AgCuZnGeTe4 in No. 82, -0.75% (001) biaxial strain
functional: r²SCAN-L
theoretical electronic band gap: 0.00 eV

ordered Mg0.5Zn0.5O in No. 115, -3% (001) biaxial strain
functional: r²SCAN0
theoretical electronic band gap: 4.47 eV
experiment: Mg0.5Zn0.5O (alloy, P63mc): band gap = 4.5 eV (film)

KRb2Cu3As2 in R-3m
functional: HISS
theoretical electronic band gap: 2.28 eV

Zr2PdSi2 in Immm
functional: DFT (LDA)
theoretical electronic band gap: 0.00 eV

RuPt2AuAl2 in P-4m2
functional: hybrid DFT (HSE06)
theoretical electronic band gap: 0.00 eV

ordered Mg0.5Hg0.5SiP2 in No. 82
functional: MN15-L
theoretical electronic band gap: 1.85 eV

FeCu5Pt2 in No. 139
functional: DFT (r2SCAN)
remark: not the ground state
theoretical electronic band gap: 0.00 eV

ZnGeP2 in No. 115
functional: M05
theoretical electronic band gap: 1.64 eV
experiment: ZnGeP2 (I-42d): band gap = 2.2 eV

Sc6Ni2PdZn3 in No. 65
functional: vdW-DF-cx
theoretical electronic band gap: 0.00 eV

CaGe in Cmcm, -1.5% biaxial strain in the (001) plane
functional: hybrid DFT (HSE06)
theoretical electronic band gap: 0.00 eV

FeIn2Si in No. 194
functional: DFT (PBEsol)
theoretical electronic band gap: 0.00 eV

2H-NbS2 in No. 194, sheared by +4.5% between the [1-100] and [0001] axes
functional: MS1
theoretical electronic band gap: 0.00 eV
experiment: unstrained NbS2 (P63/mmc): band gap = 0 eV (a metal, no gap)